We ran GGA-PBEsol on PtNi3Ge2Si2 (Pm) (+1% uniaxial strain along [010], other dimensions held) and found that its DOS within ~0.4 eV of E$_F$ is 0.305 states/eV per atom, its strain energy E$_s$ is 1.004 meV/atom and its uniaxial stress (tension positive) is 2.202 GPa. We ran DFT-LDA on PbBr2 (R-3m) and found that its volume per atom is 33 Å³ per atom. In the lab, PbBr2 (Pnma) shows a volume of 30.34 Å³/atom (diffraction). When brookite titania (Pbca, orthorhombic) (under biaxial strain of +1% in the (001) plane, other dimensions fixed) is calculated with Buckingham (force field), the strain energy E$_s$ is 2.794 meV/atom and the average of the two in-plane principal stresses (tension taken as positive) is 4.178 GPa. We ran r²SCAN on CsCl-type cesium bromide and found that its temperature of fusion (T$_{fus}$) is 732.5 K. Experiment gives CsBr (Pm-3m) a melting point of 627 °C. When Sb$_2$STe$_2$ (R3m, rhombohedral) (+0.5% equibiaxial strain in (0001)) is calculated with PET-MAD-S 1.6+D3(BJ) (machine-learned potential) (remark: without LO-TO splitting), the maximum zone-center phonon frequency (no LO-TO splitting) is 232 cm-1. When W$_2$NbTaAs$_8$ (Cm, monoclinic) is calculated with GGA-PBEsol, the formation energy is -0.3 eV atom⁻¹. When SbNbCl$_8$ (Cmmm, orthorhombic) is calculated with optB88-vdW, the CBM effective mass is 0.84 mₑ. When CuAgN (P6$_3$/mmc, hexagonal) is calculated with GGA-PBEsol, the formation energy is 0.8 eV atom⁻¹. When SnSiC2 (R3m) is calculated with PET-OMat-S (machine-learned potential), the volume per atom is 13 Å³ per atom. When ordered AlSb$_{0.75}$As$_{0.25}$ (P$\bar{4}$3m, cubic) is calculated with GGA-PBE, the formation energy is -0.2 eV atom⁻¹. When MoW$_2$O$_9$ (P$\bar{3}$m1, trigonal) (under biaxial strain of +3.6% in the (0001) plane, other dimensions fixed) is calculated with MACE-MPA-0 (machine-learned potential), the strain energy E$_s$ is 47.95 meV/atom and the average of the two in-plane principal stresses (tension taken as positive) is 13.84 GPa. When WZ aluminum arsenide (strained +1.5% in shear between [0001] and [11$\bar{2}$0]) is calculated with GW (G0W0@PBEsol), the theoretical smallest valence-to-conduction band gap at the same k-point is 2.510 eV. In the lab, unstrained AlAs (zincblende, F-43m) shows a smallest direct gap of 3.03 eV (300 K, excitonic gap, high impurity content, photoluminescence). We ran revPBE on GeCr$_2$SiS$_6$ (R3, rhombohedral) (remark: not the ground state) and found that its hole effective mass m$_h$* harmonically averaged over directions is 2.190 mₑ and its maximum local spin moment is 2.768 Bohr magnetons. We ran HSE06@PBE on α-silicon nitride (-2.4% strain along [11$\bar{2}$0], no Poisson relaxation) and found that its theoretical smallest valence-to-conduction band gap at the same k-point is 6.284 eV. When unstrained Si3N4 (P31c) is measured, the optical gap is 5.6 eV (powder, diffuse reflectance edge). We ran GGA-PBE on Nb$_2$CSi (R$\bar{3}$m, rhombohedral) (at 10 gigapascals) and found that its length of lattice vector a is 3.132 angstrom, its lattice parameter c is 19.20 angstrom, its crystal density is 6.903 g/cm3, its ⟨d$_{NN}$⟩ is 2.298 angstrom, its minimum distance from Si to its nearest neighbors is 2.706 angstrom and its distance from Si to its farthest first-shell neighbor is 2.706 angstrom. We ran GGA-PBE on Zr$_2$TiN$_3$ (P$\bar{3}$m1, trigonal) (cell parameters taken from HfZr$_2$N$_3$) and found that its ⟨d$_{NN}$⟩ is 2.274 angstrom and its average distance from the Ti site to its 6 nearest neighbors is 2.234 angstrom. When ordered Hf$_{0.6}$Ti$_{0.4}$N (R$\bar{3}$m, rhombohedral) is calculated with rev-vdW-DF2, the DOS within ~0.2 eV of E$_F$ is 0.356 states/eV per atom. We ran GW (G0W0@LDA) on CuAu-ordered GaP$_{0.5}$As$_{0.5}$ (under biaxial strain of -3% in the (001) plane, other dimensions fixed) and found that its theoretical smallest valence-to-conduction band gap at the same k-point is 1.855 eV. As measured, GaP0.5As0.5 (alloy, F-43m) has a smallest direct gap of 2.04 eV (polycrystal, 1e+17 carriers per cm³, 300 K, electroreflectance). We ran DFT-LDA on ordered W$_{0.25}$Mo$_{0.75}$O$_2$ (P$\bar{6}$m2, hexagonal) (-2% uniaxial deformation along [1$\bar{1}$00]) and found that its CBM effective mass is 0.64 mₑ. We ran MS2 on rock-salt zirconium monocarbide (Fm$\bar{3}$m, cubic) and found that its DOS within ~0.2 eV of E$_F$ is 0.140 states/eV per atom. When CoNi4Si10 (R-3m) (-1.5% uniaxial strain along [0001]) is calculated with rev-vdW-DF2, the DOS within ~0.4 eV of E$_F$ is 0.240 states/eV per atom. We ran r²SCAN on ordered Hg$_{0.5}$Zn$_{0.5}$O (P3m1, trigonal) and found that its volume per atom is 14 Å³ per atom. We ran GGA-PBE on cubic BAs (F-43m) (-1.6% biaxial strain in the (001) plane) and found that its volume per atom is 14 Å³ per atom. In the lab, unstrained BAs (F-43m) shows a volume of 13.63 Å³/atom (diffraction). We ran DFT-LDA on Ga$_4$Tl$_4$S$_3$Se$_5$ (P3m1, trigonal) and found that its volume per atom is 25 Å³ per atom. When L12 Co$_3$Ti is calculated with GGA-PBEsol, the DOS within ~0.2 eV of E$_F$ is 1.323 states/eV per atom, the mean carrier speed at the Fermi energy is 2.307 10⁵ m/s and the maximum local spin moment is 0.915 Bohr magnetons. When GaScLa$_2$O$_6$ (P4/mmm, tetragonal) is calculated with GGA-PBE, the crystal density is 6.342 g/cm3, the ⟨d$_{NN}$⟩ is 2.133 angstrom, the length of lattice vector a is 4.020 angstrom, the lattice parameter c is 7.914 angstrom and the average distance from the Ga site to its 6 nearest neighbors is 1.975 angstrom. We ran r2SCAN+rVV10 on cubic STO (Pm$\bar{3}$m, cubic) (+1.6% uniaxial deformation along [110]) and found that its volume per atom is 12 Å³ per atom. Experiment gives unstrained SrTiO3 (Pm-3m) a volume of 11.91 Å³/atom (diffraction). When HfZrO4 (P-4m2) (+1.6% uniaxial strain along [001]) is calculated with GGA-PBEsol, the min. optical phonon freq. at Γ (imag. as negative) is 85.19 cm-1 and the ⟨ε$_∞$⟩ is 5.329. We ran HSEsol on barium indium niobate (P4/mmm, tetragonal) and found that its theoretical bandgap is 1.2 eV. We ran HSE06@PBE on a nanosheet of gallium(II) selenide and found that its electron affinity (EA) is 3.7 eV. We ran GGA-PBEsol on NbWSi$_2$ (Immm, orthorhombic) (cell parameters taken from TiNbSi$_2$) and found that its bulk modulus B is 200 GPa. When Pd$_2$MnSb (P4/mmm, tetragonal) (opposite spins on successive (001) layers) is calculated with AM05, the DOS within ~0.4 eV of E$_F$ is 0.508 states/eV per atom and the maximum local spin moment is 3.720 Bohr magnetons. In the lab, Pd2MnSb (Fm-3m) shows an ordered moment of 4.4 μB (for Mn, magnetic and neutron diffraction study).